In2Al3P2As3 (R3m, rhombohedral), at 8 GPa
functional: MACE-MPA-0+D3(BJ) (machine-learned potential)
volume: 21.7 Å³/atom

MoAlN2 (P3m1, trigonal)
functional: DFT-PBEsol
volume: 11.0 Å³/atom

HfGe2Si3N8 (C2, monoclinic)
functional: SevenNet-0 (machine-learned potential)
volume: 11.2 Å³/atom

Pb3S2Te (I4/mmm, tetragonal)
functional: PET-OMat-S (machine-learned potential)
volume: 30.1 Å³/atom

TaSiC2 (P3m1), +2.25% biaxial strain in the (0001) plane
functional: DFT-PBE
volume: 12.8 Å³/atom

HfPtS4 (P2/m), -2% biaxial strain in the (100) plane
functional: PET-MAD-S 1.6+D3(BJ) (machine-learned potential)
volume: 20.1 Å³/atom

Hg2Zn3S4Se (R3m, rhombohedral)
functional: DFT-PBEsol
volume: 22.2 Å³/atom

PbSrTi2O6 (Pmm2)
functional: SevenNet-0 (machine-learned potential)
volume: 14.0 Å³/atom

rock salt TiC
functional: revPBE
volume: 10.3 Å³/atom
experiment: volume 10.13 Å³/atom (diffraction)

SnPtS4 (P2/m, monoclinic)
functional: PBE+D3(BJ)
volume: 20.0 Å³/atom

HfWO4 (Pc), -0.8% biaxial strain in the (010) plane
functional: DFT-PBE
volume: 11.0 Å³/atom

SnBi2Te4 (I-4m2, tetragonal)
functional: GFN1-xTB (tight binding)
volume: 30.3 Å³/atom

Pb2BiTaO6 (P4/mmm)
functional: DFT-r2SCAN
volume: 15.3 Å³/atom

Ruddlesden–Popper Sr3Ti2O7
functional: rigid-ion Morse (force field)
volume: 13.1 Å³/atom
experiment: volume 12.92 Å³/atom (diffraction)

BiSbSeTe2 (P2_1/m, monoclinic), +1.6% biaxial strain in the (010) plane
functional: SevenNet-0+D3(BJ) (machine-learned potential)
volume: 31.4 Å³/atom

MnPtAgPb (F-43m, cubic)
functional: DFT-PBEsol
volume: 17.7 Å³/atom

CuCoAsO4 (Cmcm)
functional: PBE+U
volume: 11.5 Å³/atom

Zn2SSe (Cm, monoclinic)
functional: Stillinger-Weber (force field)
volume: 21.4 Å³/atom

Hg2Zn3S2Se3 (R3m, rhombohedral)
functional: DFT-PBEsol
volume: 23.6 Å³/atom

AuNi9In2 (Cmmm), at 6 GPa
functional: SevenNet-l3i5 (machine-learned potential)
volume: 12.4 Å³/atom

hexagonal ZnTiO3, -1.2% biaxial strain in the (11-20) plane
functional: DFT-PBEsol
volume: 10.1 Å³/atom

defect chalcopyrite CdGa2Se4 (I-4), +1% biaxial strain in the (110) plane
functional: DFT-PBEsol
volume: 25.6 Å³/atom
experiment: unstrained CdGa2Se4 (I-4): volume 25.28 Å³/atom (diffraction)

YCl (R-3m)
functional: PBE+D3(BJ)
volume: 27.3 Å³/atom

Ta2VOs (Fm-3m, cubic)
functional: DFT-r2SCAN
volume: 15.8 Å³/atom

SiGe (P3m1, trigonal), -1% uniaxial strain along [1-100]
functional: PET-OMAD-S (machine-learned potential)
volume: 21.1 Å³/atom

Cu4TiS4 (I-42m), at 10 GPa
functional: MACE-MPA-0 (machine-learned potential)
volume: 15.8 Å³/atom

MgZn3S4 (Pm, monoclinic)
functional: DFT-PBEsol
volume: 20.1 Å³/atom

Ba2MnFeO6 (P4/mmm, tetragonal)
functional: PET-OMat-S (machine-learned potential)
volume: 13.0 Å³/atom

Sr2HfTiO6 (Fm-3m)
functional: DFT-PBEsol
volume: 12.7 Å³/atom

MgCuSbBr (P4/mmm, tetragonal)
functional: PET-OMat-S (machine-learned potential)
volume: 23.3 Å³/atom

Ca2SbTaO6 (I4/m)
functional: r2SCAN+D3(BJ)
volume: 13.5 Å³/atom

FePtPdNi (Pmmm), at 8 GPa
functional: EAM (force field)
volume: 12.4 Å³/atom